Calculated properties

With MACE-MPA-0+D3(BJ) (machine-learned potential), we obtain for W₂SSe₂Te in Cm, No. 8 an arithmetic mean of the Voigt and Reuss shear moduli of 35.64 GPa, a Hill-averaged Young's modulus of 92.05 GPa and a Voigt-Reuss-Hill Poisson ratio ν_VRH of 0.291.
With EAM (force field), we obtain for FePd in R-3m an arithmetic mean of the Voigt and Reuss shear moduli of 52.83 GPa, a Hill-averaged Young's modulus of 143.8 GPa, a C11 of 269.5 GPa, a C12 of 135.7 GPa, a C13 of 113.6 GPa and a C33 of 282.2 GPa.
With PET-OMat-S (machine-learned potential), we obtain for HgZnSTe in R3m, No. 160 an arithmetic mean of the Voigt and Reuss shear moduli of 15.02 GPa, a Hill-averaged Young's modulus of 40.25 GPa, a C11 of 58.64 GPa, a C12 of 27.10 GPa, a C13 of 31.68 GPa and a C33 of 87.09 GPa.
With SevenNet-l3i5 (machine-learned potential), we obtain for Gd2TiAlO6 in P4/mmm an arithmetic mean of the Voigt and Reuss shear moduli of 84.67 GPa, a Hill-averaged Young's modulus of 222.3 GPa, a C11 of 316.1 GPa, a C12 of 158.6 GPa, a C13 of 118.3 GPa and a C33 of 357.7 GPa.
Calculations on zinc-blende GaP with DFT (PBEsol) yield an arithmetic mean of the Voigt and Reuss shear moduli of 52.69 GPa, a Hill-averaged Young's modulus of 130.9 GPa, a C11 of 134.0 GPa, a C12 of 59.81 GPa and a C44 of 66.65 GPa. As measured, it has a shear modulus of 55.3 GPa (isotropic average of measured elastic constants), a Young's modulus of 140 GPa, a C11 of 140.5 GPa (quoted from Yogurtcu et al. 1981), a C12 of 62.03 GPa (zinc blende, 300 K) and a C44 of 71.6 GPa (zincblende).
Calculations on Sc₂O₃ in R3̄c, No. 167 with r2SCAN meta-GGA yield an arithmetic mean of the Voigt and Reuss shear moduli of 89.37 GPa, a Hill-averaged Young's modulus of 231.7 GPa, a C11 of 333.9 GPa, a C12 of 159.7 GPa and a C13 of 118.9 GPa. In experiments on Sc2O3 (Ia-3), the shear modulus is 90.5 GPa (on a polycrystal). In experiments on Sc2O3 (cubic, Ia-3), the Young's modulus is 220 GPa (293 K).
With EAM (force field), we obtain for Co₄Ag₃Al₇ in P3m1, No. 156 (remark: doubtful: it relaxed to a cell whose proportions differ from the given one's by over 8%) an arithmetic mean of the Voigt and Reuss shear moduli of 35.71 GPa, a Hill-averaged Young's modulus of 95.60 GPa, a C11 of 174.8 GPa, a C12 of 92.10 GPa, a C13 of 62.29 GPa and a C33 of 127.0 GPa.
Calculations on HfCu in Pm3̄m, No. 221 with PET-OMAD-S (machine-learned potential) yield an arithmetic mean of the Voigt and Reuss shear moduli of 31.68 GPa, a Hill-averaged Young's modulus of 87.70 GPa, a relative energy E_rel (reference: Cm structure) of 32.70 meV per atom, a Voigt-Reuss-Hill Poisson ratio ν_VRH of 0.384, an aggregate compressional wave velocity VP of 3.703 km s⁻¹ and a shear sound speed (polycrystalline) of 1.605 km s⁻¹.
Calculations on Ni₃HgC in Pm3̄m, No. 221 with MACE-MPA-0 (machine-learned potential) yield an arithmetic mean of the Voigt and Reuss shear moduli of 62.85 GPa, a Hill-averaged Young's modulus of 168.6 GPa, a C11 of 270.4 GPa, a C12 of 131.1 GPa and a C44 of 58.68 GPa.
With PET-OMat-S (machine-learned potential), we obtain for Li2NiCuO4 in I-4m2 an arithmetic mean of the Voigt and Reuss shear moduli of 76.98 GPa, a Hill-averaged Young's modulus of 190.5 GPa, a C11 of 246.8 GPa, a C12 of 92.19 GPa, a C13 of 66.60 GPa and a C33 of 169.6 GPa.
Calculations on TiMoN₂ in P6̄m2, No. 187 with PET-OMAD-S (machine-learned potential) yield an arithmetic mean of the Voigt and Reuss shear moduli of 81.39 GPa, a Hill-averaged Young's modulus of 220.5 GPa, a C11 of 349.5 GPa, a C12 of 249.5 GPa, a C13 of 127.1 GPa and a C33 of 578.7 GPa.
With PET-OMat-S (machine-learned potential), we obtain for GaAlAs₂ in P3m1, No. 156 an arithmetic mean of the Voigt and Reuss shear moduli of 39.38 GPa, a Hill-averaged Young's modulus of 97.80 GPa, a C11 of 120.3 GPa, a C12 of 41.98 GPa, a C13 of 26.43 GPa and a C33 of 137.6 GPa.
With MACE-MPA-0 (machine-learned potential), we obtain for AgCu₂Ga in P4/mmm, No. 123 (remark: doubtful: it relaxed to a cell whose proportions differ from the given one's by over 8%) an arithmetic mean of the Voigt and Reuss shear moduli of 18.69 GPa, a Hill-averaged Young's modulus of 52.89 GPa, a C11 of 103.3 GPa, a C12 of 101.6 GPa, a C13 of 100.7 GPa and a C33 of 126.0 GPa.
Calculations on GaAl2BN4 in Aem2 with PET-OMat-S (machine-learned potential) yield an arithmetic mean of the Voigt and Reuss shear moduli of 146.5 GPa, a Hill-averaged Young's modulus of 358.3 GPa, a maximum phonon frequency at Γ (simulation cell) of 843.1 cm⁻¹ and an energy relative to the ordered I4̄ structure of 1.153 meV per atom.
With PET-OMat-S (machine-learned potential), we obtain for Pd₈GeSi₇ in Pm, No. 6 an arithmetic mean of the Voigt and Reuss shear moduli of 50.44 GPa and a Hill-averaged Young's modulus of 135.1 GPa.
With PET-OMAD-S (machine-learned potential), we obtain for GeBiGaTe₄ in P2, No. 3 an arithmetic mean of the Voigt and Reuss shear moduli of 11.83 GPa and a Hill-averaged Young's modulus of 30.44 GPa.
Calculations on SnSi₁₃ in R3, No. 146 (cell parameters taken from GeSi₁₃) with PET-OMAD-S (machine-learned potential) yield an arithmetic mean of the Voigt and Reuss shear moduli of 45.58 GPa, a Hill-averaged Young's modulus of 117.8 GPa, a C11 of 162.4 GPa, a C12 of 64.66 GPa, a C13 of 56.60 GPa and a C33 of 171.6 GPa.
With MACE-MPA-0 (machine-learned potential), we obtain for AlRhCo2 in Pmmm an arithmetic mean of the Voigt and Reuss shear moduli of 77.02 GPa, a Hill-averaged Young's modulus of 202.1 GPa, a Voigt-Reuss-Hill Poisson ratio ν_VRH of 0.312, an aggregate compressional wave velocity VP of 5.815 km s⁻¹, a shear sound speed (polycrystalline) of 3.041 km s⁻¹ and an elastic-constant Debye temperature TD of 438.2 K.
With PET-OMat-S (machine-learned potential), we obtain for Sr₃Nb₂S₇ in C2/m, No. 12 an arithmetic mean of the Voigt and Reuss shear moduli of 26.31 GPa, a Hill-averaged Young's modulus of 70.24 GPa, a Voigt-Reuss-Hill Poisson ratio ν_VRH of 0.335, an aggregate compressional wave velocity VP of 5.228 km s⁻¹, a shear sound speed (polycrystalline) of 2.607 km s⁻¹ and an elastic-constant Debye temperature TD of 301.6 K.
With PET-OMat-S (machine-learned potential), we obtain for Cd₂Hg₂ZnTe₅ in Imm2, No. 44 an arithmetic mean of the Voigt and Reuss shear moduli of 15.07 GPa, a Hill-averaged Young's modulus of 39.48 GPa, a Voigt-Reuss-Hill Poisson ratio ν_VRH of 0.310, an aggregate compressional wave velocity VP of 2.950 km s⁻¹, a shear sound speed (polycrystalline) of 1.549 km s⁻¹ and an elastic-constant Debye temperature TD of 157.4 K.
With DFT (PBEsol), we obtain for Mg2Pb in Fm-3m (on the lattice of Mg2Sn) an arithmetic mean of the Voigt and Reuss shear moduli of 25.13 GPa, a Hill-averaged Young's modulus of 63.92 GPa, a C11 of 75.64 GPa, a C12 of 32.25 GPa, a C44 of 27.72 GPa and a Voigt-Reuss-Hill Poisson ratio ν_VRH of 0.272. Experiment gives unstrained Mg2Pb (Fm-3m) a shear modulus of 28.3 GPa, a Young's modulus of 68.2 GPa, a C11 of 71.7 GPa, a C12 of 22.1 GPa, a C44 of 30.9 GPa and a Poisson's ratio of 0.21.
With SevenNet-0 (machine-learned potential), we obtain for La₂MoFeSi₂ in P4̄m2, No. 115 an arithmetic mean of the Voigt and Reuss shear moduli of 24.40 GPa, a Hill-averaged Young's modulus of 65.24 GPa, a C11 of 102.7 GPa, a C12 of 60.57 GPa, a C13 of 52.58 GPa and a C33 of 75.10 GPa.
With PET-OMat-S (machine-learned potential), we obtain for RuCuNi in P3m1, No. 156 an arithmetic mean of the Voigt and Reuss shear moduli of 91.98 GPa, a Hill-averaged Young's modulus of 238.9 GPa, a C11 of 361.1 GPa, a C12 of 138.3 GPa, a C13 of 112.8 GPa and a C33 of 335.8 GPa.
With DFT (PBE), we obtain for Ba₂LaNbO₆ in Fm3̄m, No. 225 an arithmetic mean of the Voigt and Reuss shear moduli of 44.13 GPa, a Hill-averaged Young's modulus of 118.2 GPa, a C11 of 237.4 GPa, a C12 of 65.28 GPa and a C44 of 27.25 GPa.